{"formula": "cubic gallium monoarsenide", "case": "-1.2% biaxial strain parallel to (001)", "expt.": "unstrained GaAs (F-43m): volume 22.59 Å³/atom (diffraction)", "xc": "GFN1-xTB (tight binding)", "average volume per atom [Å³/atom]": 23.8}
{"formula": "cubic Bi1 In4 P3", "sg": "P-43m", "xc": "MS2", "average volume per atom [Å³/atom]": 28.4}
{"formula": "tetragonal Al1 Ga2 N3", "sg": "I-4m2", "xc": "GGA-PBEsol", "average volume per atom [Å³/atom]": 11.1}
{"formula": "tetragonal As1 Na1 Zn1", "sg": "P4/nmm", "case": "-1.5% biaxial strain parallel to (001)", "xc": "GGA-PBEsol", "average volume per atom [Å³/atom]": 19.5}
{"formula": "3R-tungsten(IV) sulfide", "sg": "R3m", "expt.": "volume 17.74 Å³/atom (diffraction)", "xc": "rev-vdW-DF2", "average volume per atom [Å³/atom]": 18.0}
{"formula": "L12 Ni3Ge", "sg": "Pm-3m", "case": "at 8 GPa", "xc": "GGA-PBE", "average volume per atom [Å³/atom]": 11.1}
{"formula": "hexagonal C2 Si1 Zr1", "sg": "P63mc", "xc": "PET-OMAD-S (machine-learned potential)", "average volume per atom [Å³/atom]": 13.2}
{"formula": "B2 BePd", "sg": "Pm-3m", "expt.": "volume 11.13 Å³/atom (diffraction)", "xc": "r²SCAN", "average volume per atom [Å³/atom]": 11.2}
{"formula": "Ti3SiCN3", "sg": "P4mm", "xc": "r²SCAN", "average volume per atom [Å³/atom]": 9.3}
{"formula": "tetragonal Mg2 O3 Zn1", "sg": "I4/mmm", "xc": "PET-OMat-S (machine-learned potential)", "average volume per atom [Å³/atom]": 9.8}
{"formula": "cubic columbium", "sg": "Im-3m", "expt.": "volume 18.56 Å³/atom (diffraction)", "xc": "PET-OMAD-S (machine-learned potential)", "average volume per atom [Å³/atom]": 17.5}
{"formula": "delafossite copper aluminum dioxide", "sg": "R-3m", "case": "at 8 gigapascals", "expt.": "CuAlO2 (R-3m) at ambient pressure: volume 10.04 Å³/atom (diffraction)", "xc": "PET-OMat-S+D3(BJ) (machine-learned potential)", "average volume per atom [Å³/atom]": 9.5}